First-principles data

cesium chromate [Pnma] by r2SCAN+U => volume 21.3 Å3/atom; vs lab value: volume = 20.71 Å³/atom (diffraction)
EuCo5 [Cmcm] by r2SCAN => volume 15.0 Å3/atom
hafnium vanadium silicide (Hf₂V₂Si₃) [P2₁/c] by r2SCAN => volume 15.2 Å3/atom
As23 Gd1 Se24 Te12 [Cm] by r2SCAN+rVV10 => volume 26.1 Å3/atom
Gd3Mg2AlSi2O12 [I41/acd] by r2SCAN => volume 11.4 Å3/atom
sodium tantalum nitride (Na₈Ta₉N₁₈) [C2/m] by r2SCAN => volume 12.3 Å3/atom
Hf5Re3Hg3 [P4/mmm] by r2SCAN => volume 19.3 Å3/atom
hafnium nitride [P6₃/mmc], nonmagnetic calculation by r2SCAN => volume 11.8 Å3/atom; vs lab value: HfN (Fm-3m): volume = 11.53 Å³/atom (diffraction)
Zr₄Pd₃CuPb₄ intermetallic [P-43m] by r2SCAN => volume 21.9 Å3/atom
Ir₄Be₃Zn intermetallic [P4/mmm] by r2SCAN => volume 11.5 Å3/atom
Mo1 O5 Si1 [Pnma] by r2SCAN+U+rVV10 => volume 12.8 Å3/atom
N4 Nb1 Si2 [P6₃/mmc] by r2SCAN => volume 10.8 Å3/atom
CdF₂·2H₂O [C222₁] by r2SCAN+D4 => volume 9.1 Å3/atom
Br1 Cd3 Cl4 H1 O1 [R-3m] by HSE06+D3 => volume 21.3 Å3/atom
gadolinium oxide [P6₃mc] by r2SCAN => volume 14.3 Å3/atom; vs lab value: Gd2O3 (Ia-3): volume = 15.70 Å³/atom (diffraction)
Al1 Ca1 Li2 N4 Na1 Si1 [Pc] by r2SCAN => volume 10.8 Å3/atom